Calculated properties

Al<sub>7</sub>P<sub>2</sub>As<sub>3</sub>Bi<sub>2</sub> in R3m | DFT-PBEsol | enthalpy of formation -0.25 eV atom⁻¹
YMnPb in P6<sub>3</sub>/mmc, lattice parameters set to ScMnPb values | HISS (remark: doubtful; without LO-TO splitting) | highest Γ-point phonon frequency 204 cm-1
W<sub>2</sub>Cu in Fmmm | PET-OMAD-S (machine-learned potential) (remark: without LO-TO splitting) | highest Γ-point phonon frequency 226 cm-1
RbLiCdSeS in C2221 | DFT-PBEsol | hole effective mass m<sub>h</sub>* harmonically averaged over directions 0.582 m_e | Hill shear modulus 12.29 GPa | Hill-averaged Young's modulus 31.75 GPa | maximum phonon frequency at Γ (simulation cell) 352.5 cm-1 | mixing energy relative to RbLiCdS<sub>2</sub> and RbLiCdSe<sub>2</sub> in the I-4m2 structure 2.906 meV atom⁻¹ | Hill-averaged Poisson ratio 0.292
MgZr<sub>2</sub>Ge in P4/mmm | DFT (LDA) | electronic density of states near the Fermi level (within about 0.2 eV) 0.779 states/eV per atom | mean magnitude of the group velocity on the Fermi surface 3.961 10⁵ m/s
K<sub>2</sub>GeBr<sub>4</sub> in C2/m | G0W0+BSE | binding energy E<sub>bind</sub> of the lowest momentum-direct exciton 0.613 eV | refractive index n at 589 nm with electron-hole interaction 2.125
rock-salt InAs, -3% strain applied along the [110] axis | HISS | mean atomic volume 22.3 A^3/atom [observed: unstrained InAs (F-43m): volume 27.79 Å³/atom (diffraction)]
Ti<sub>3</sub>Ru in Immm, biaxially strained by +1% in the (001) plane | PET-MAD-S 1.6 (machine-learned potential) | mean atomic volume 16.1 A^3/atom
Cd<sub>5</sub>ZnSe<sub>2</sub>Te<sub>4</sub> in P3m1 | PET-OMAD-S (machine-learned potential) | mean atomic volume 31.1 A^3/atom
MgZr<sub>3</sub>N in Pm-3m | WC (remark: without LO-TO splitting) | highest Γ-point phonon frequency 541 cm-1
Sr3Al2As4 in C2/c, -0.75% biaxial strain in the (100) plane | DFT (LDA) | theoretical minimum vertical band gap 1.094 eV
B<sub>3</sub>N<sub>2</sub>P in P3m1 | MACE-MPA-0 (machine-learned potential) | K<sub>0</sub> 260 GPa